{"formula": "In5AlP3As3", "sg": "P3m1", "case": "+1.8% shear strain between [11-20] and [1-100]", "xc": "PBEsol", "strain energy [meV/atom]": 0.913, "shearing stress [GPa]": 0.623}
{"formula": "MoSeTe", "case": "ultrathin sheet", "xc": "revPBE", "remark": "doubtful", "ionization potential [eV]": 5.41}
{"formula": "Sc3B5As8", "sg": "Pm", "xc": "PBEsol", "mean atomic volume [Å³/atom]": 16.4}
{"formula": "TaMoN2 (tantalum molybdenum nitride)", "sg": "C2/m", "case": "ε_[010] = -2.4%, uniaxial", "xc": "PET-MAD-S 1.6 (machine-learned potential)", "mean atomic volume [Å³/atom]": 10.3}
{"formula": "Co2NiGe6 (cobalt nickel germanide)", "sg": "P-3m1", "xc": "vdW-DF-cx", "mean atomic volume [Å³/atom]": 15.2}
{"formula": "YbBaPCl", "sg": "R3m", "xc": "MACE-MPA-0+D3(BJ) (machine-learned potential)", "lowest optical-branch frequency at the BZ center (negative for an imaginary mode) [cm-1]": 75.90}
{"formula": "YScAlN3 (yttrium scandium aluminum nitride)", "sg": "P3m1", "xc": "MACE-MPA-0 (machine-learned potential)", "mean atomic volume [Å³/atom]": 11.6}
{"formula": "Ag-Au-Sn compound AgAu2Sn", "sg": "F-43m", "xc": "PBE", "mean atomic volume [Å³/atom]": 19.7}
{"formula": "SnGe5O3Se3", "case": "ultrathin sheet", "xc": "HSEsol", "remark": "doubtful", "ionization potential [eV]": 5.62}
{"formula": "ordered Ga0.5Al0.5P0.5Sb0.5", "sg": "R3m", "xc": "r²SCAN", "directionally averaged hole effective mass (harmonic mean) [m0]": 0.169}
{"formula": "Cu2MnGeS4", "sg": "Pmn21", "xc": "PBE", "unit cell dimension a [Å]": 7.612, "lattice constant b [Å]": 6.516, "c [Å]": 6.254, "ρ [g/cm³]": 4.099, "mean NN distance [Å]": 2.297, "minimum distance from Cu to its nearest neighbors [Å]": 2.302, "measured": "a = 7.635, b = 6.527, c = 6.244 Å (single crystal, 293 K, single-crystal X-ray diffraction, on the paper's own axes), density 4.087 g/cm³ (orthorhombic, X-ray density)"}
{"formula": "HgSnS2 (mercury tin sulfide)", "sg": "P-6m2", "xc": "rev-vdW-DF2", "remark": "doubtful: the gap is so narrow that the bands may be crossed or inverted", "calculated minimum direct band gap [eV]": 0.022}
{"formula": "Al2InP2As", "sg": "I-4m2", "xc": "PBEsol", "mean atomic volume [Å³/atom]": 22.8}
{"formula": "ordered Hf0.5Zr0.5N", "sg": "P-6m2", "xc": "PET-OMat-S (machine-learned potential)", "mean atomic volume [Å³/atom]": 11.9}
{"formula": "ordered Sn0.125Ge0.875", "sg": "Cm", "xc": "PBEsol", "density of electronic states g(E) within roughly 0.2 eV on either side of the Fermi level [states/eV per atom]": 0.034}
{"formula": "ordered Cd0.5Zn0.5Te", "sg": "P3m1", "xc": "r²SCAN", "mean atomic volume [Å³/atom]": 31.6}
{"formula": "Sr2ScTaO6", "sg": "P4/mmm", "xc": "r²SCAN", "calculated minimum direct band gap [eV]": 1.854}
{"formula": "ordered InP0.5Sb0.5", "sg": "P3m1", "case": "P3m1 configuration, 38% heteroatomic pairs", "xc": "PET-OMat-S (machine-learned potential)", "heat of formation [eV per atom]": -0.11}
{"formula": "YGa3", "sg": "Pm-3m", "case": "on the lattice of ScGa3", "xc": "PBEsol", "remark": "without LO-TO splitting", "maximum zone-center phonon frequency (no LO-TO splitting) [cm-1]": 256}
{"formula": "Ti3Al3C5 (titanium aluminum carbide)", "sg": "P63/mmc", "xc": "rSCAN", "density of electronic states g(E) within roughly 0.4 eV on either side of the Fermi level [states/eV per atom]": 0.123}
{"formula": "IrPt2NiAl4", "sg": "Pmm2", "xc": "PBE", "density of electronic states g(E) within roughly 0.2 eV on either side of the Fermi level [states/eV per atom]": 0.353}
{"formula": "Ca-Hf-Co-Ni compound CaHfCo5Ni5", "sg": "Cmm2", "case": "ε_[010] = -2.4%, uniaxial", "xc": "LDA", "unit cell dimension a [Å]": 4.748, "lattice constant b [Å]": 7.914, "c [Å]": 7.729, "ρ [g/cm³]": 9.226, "mean NN distance [Å]": 2.363, "minimum distance from Hf to its nearest neighbors [Å]": 2.531}
{"formula": "cubic CaCsBr3", "xc": "PET-MAD-S 1.6 (machine-learned potential)", "mean atomic volume [Å³/atom]": 37.2}
{"formula": "AuCoGeSi", "sg": "Pmn21", "case": "-3.6% equibiaxial strain in (010)", "xc": "PBE", "density of electronic states g(E) within roughly 0.2 eV on either side of the Fermi level [states/eV per atom]": 0.385}
{"formula": "PbGe2C3", "sg": "P3m1", "xc": "PBE", "electron effective mass m* [m0]": 0.13}
{"formula": "Ta2W2Mo3", "sg": "C2/m", "case": "-1.6% biaxial strain in the (001) plane", "xc": "r²SCAN", "unit cell dimension a [Å]": 18.02, "lattice constant b [Å]": 4.445, "c [Å]": 2.836, "ρ [g/cm³]": 14.95, "mean NN distance [Å]": 2.718, "minimum distance from Ta to its nearest neighbors [Å]": 2.717}
{"formula": "ordered Sn0.625Ge0.375O", "sg": "Cm", "case": "under 1 GPa", "xc": "LDA", "calculated VBM–CBM gap [eV]": 1.25}
{"formula": "geikielite (TiMgO3)", "xc": "r2SCAN+rVV10", "remark": "doubtful: it includes the strain energy of another functional's geometry", "heat of formation [eV per atom]": -3.33, "measured": "formation enthalpy -3.2567 eV/atom (298 K)"}
{"formula": "ordered KTa0.5Nb0.5O3", "sg": "P4/mmm", "xc": "HSE06@PBE", "calculated minimum direct band gap [eV]": 3.821}
{"formula": "ordered In0.5Al0.5N", "sg": "R3m", "xc": "mBJ", "calculated VBM–CBM gap [eV]": 1.34, "measured": "In0.5Al0.5N (alloy, wurtzite, P63mc): optical gap 2.56 eV (film, sputtered on sapphire, degenerate n-type 10^20-10^21 cm-3, Burstein-Moss shifted)"}
{"formula": "ordered InGa0.5Al0.5S3", "sg": "R3", "xc": "MACE-MPA-0 (machine-learned potential)", "lowest optical-branch frequency at the BZ center (negative for an imaginary mode) [cm-1]": 66.33}
{"formula": "ordered Sn0.2Si0.8C", "sg": "P3m1", "case": "biaxially strained by +1.5% in the (11-20) plane, cell otherwise fixed", "xc": "PBE", "lowest optical-branch frequency at the BZ center (negative for an imaginary mode) [cm-1]": 102.2}